Task: estimate the r2SCAN+rVV10 result for orthorhombic MoAg$_3$ (Pmmm).
Answer: ΔH$_f$ 0.49 eV atom⁻¹

Q: What does HSE06 hybrid DFT give for trigonal GaAl$_2$P$_2$As (P3m1)?
A: The theoretical energy band gap is 2.11 eV.

Task: estimate the DFT-LDA result for La3Au3Bi2SbH3 (R3).
Answer: cell volume per atom 20.4 Å^3/atom

Q: What does r2SCAN meta-GGA give for tetragonal Au$_4$Cu (I4/mmm)?
A: The bulk resistivity × MFP, c direction is 9.174 10⁻¹⁶ Ω m².

Task: estimate the r2SCAN meta-GGA result for CaO2 (Pa-3).
Answer: minimum optical phonon frequency ω$_{min}$ at the Γ point (imaginary modes negative) 121.5 cm^-1, ε$_∞$ (isotropic average) 3.021, zero-frequency electronic refractive index (directional average) 1.738 and extraordinary minus ordinary refractive index 0.000
When CaO2 (tetragonal, I4/mmm) is measured, the refractive index is 1.895 (at 589 nm).

Q: What does r2SCAN meta-GGA give for orthorhombic TaNb$_3$AsBi$_3$ (Pmm2) (uniaxial [010] strain of +1.2%)?
A: The cell volume per atom is 21.7 Å^3/atom.

Q: What does DFT (PBEsol) give for tetragonal SrPtGe$_3$ (I4mm)?
A: The cell volume per atom is 20.2 Å^3/atom.

Task: estimate the DFT (PBEsol) result for monoclinic Au$_2$ZnSnSeTe$_3$ (Cm).
Answer: minimum optical phonon frequency ω$_{min}$ at the Γ point (imaginary modes negative) 18.97 cm^-1

Q: What does r2SCAN+D3(BJ) give for SnPtS3Se (Cm) (+3% uniaxial strain along [001], other dimensions held)?
A: The total energy per atom referenced to zero strain is 9.175 meV/atom and the tension-positive uniaxial stress is 4.339 GPa.

Task: estimate the HSE06 hybrid DFT result for orthorhombic ordered Cd$_{0.4}$Hg$_{0.6}$S$_{0.6}$Se$_{0.4}$ (Imm2) (-2.4% biaxial strain parallel to (001)).
Answer: theoretical min. direct gap 0.679 eV, total energy per atom referenced to zero strain 4.870 meV/atom and average of the two in-plane principal stresses (tension taken as positive) -1.210 GPa

Q: What does rVV10 give for Hf6TeSe3 (Amm2) (+1.5% biaxial strain in the (001) plane)?
A: The theoretical energy band gap is 0.00 eV.

Q: What does HSE12 give for cubic Zr$_6$CuIn (Pm-3)?
A: The ν$_{VRH}$ is 0.246, the polycrystalline longitudinal sound velocity is 4.911 km s⁻¹, the shear sound speed (polycrystalline) is 2.850 km s⁻¹ and the Θ$_D$ (elastic) is 339.3 K.

Q: What does r2SCAN+D3(BJ) give for cubic Zn$_6$ZrO$_8$ (Fm-3m)?
A: The ΔH$_f$ is -1.86 eV atom⁻¹.

Q: What does PET-OMAD-S (machine-learned potential) give for trigonal ordered Cs$_{0.5}$K$_{0.5}$NaTe (P-3m1)?
A: The cell volume per atom is 36.3 Å^3/atom.

Task: estimate the PET-MAD-S 1.6 (machine-learned potential) result for A15 Cr$_3$Pt (Pm-3n) (under 4.5 GPa).
Answer: cell volume per atom 12.3 Å^3/atom
When Cr3Pt (Pm-3n) at ambient pressure is measured, the volume is 13.03 Å³/atom (diffraction).

Task: estimate the r2SCAN meta-GGA result for orthorhombic ordered La$_3$Zn$_{0.5}$Cd$_{1.5}$ (Amm2).
Answer: D$_{calc}$ 6.661 g/cc, mean distance to the closest neighbouring atom 3.303 Å, length of lattice vector a 5.539 Å, lattice parameter b 5.535 Å, unit-cell parameter c 20.10 Å and Zn–neighbour distance averaged over the 8 closest atoms 3.321 Å

Task: estimate the optB88-vdW result for ZrSn3SSe7 (P3m1).
Answer: cell volume per atom 26.6 Å^3/atom

Task: estimate the r2SCAN meta-GGA result for Ti2Ir2RhPt3 (Fmmm).
Answer: ΔH$_f$ -0.85 eV atom⁻¹

Task: estimate the EAM (force field) result for Mo5Al (Cmmm).
Answer: cell volume per atom 15.9 Å^3/atom

Task: estimate the DFT (PBEsol) result for tetragonal Ba$_3$Ti$_2$O$_6$ (I4/mmm).
Answer: D$_{calc}$ 5.961 g/cc, mean distance to the closest neighbouring atom 2.172 Å, length of lattice vector a 3.967 Å, unit-cell parameter c 21.37 Å and average O-site bond length (first coordination sphere) 1.975 Å

Task: estimate the SevenNet-0 (machine-learned potential) result for tetragonal ordered Cs$_{0.5}$K$_{0.5}$TlPb (P4mm).
Answer: Hill-averaged shear modulus G$_H$ 2.55 GPa, E$_{VRH}$ 6.79 GPa, C$_{11}$ 7.94 GPa, C$_{12}$ 6.11 GPa, C$_{13}$ 5.22 GPa and C$_{33}$ 11.47 GPa

Task: estimate the HSE06 hybrid DFT result for antiperovskite Mg3NAs (Pm-3m) (at 2.5 GPa).
Answer: length of lattice vector a 4.163 Å, D$_{calc}$ 3.724 g/cc, mean distance to the closest neighbouring atom 2.254 Å, shortest bond length from As to its first coordination sphere 2.944 Å, longest As bond length in the first coordination shell 2.944 Å and volume change -2.454 %

Task: estimate the r2SCAN meta-GGA result for trigonal W$_2$V$_4$C$_5$Si (P3m1).
Answer: near-Fermi-level density of states (DOS, window half-width ≈ 0.4 eV) 0.609 states/eV per atom

Q: What does r2SCAN meta-GGA give for rhombohedral SbAlF$_6$ (R-3) (at the lattice parameters of IrAlF$_6$)?
A: The mean distance to the closest neighbouring atom is 1.834 Å and the ⟨d$_{NN}$⟩ (Sb site, 6-fold coordination) is 2.191 Å.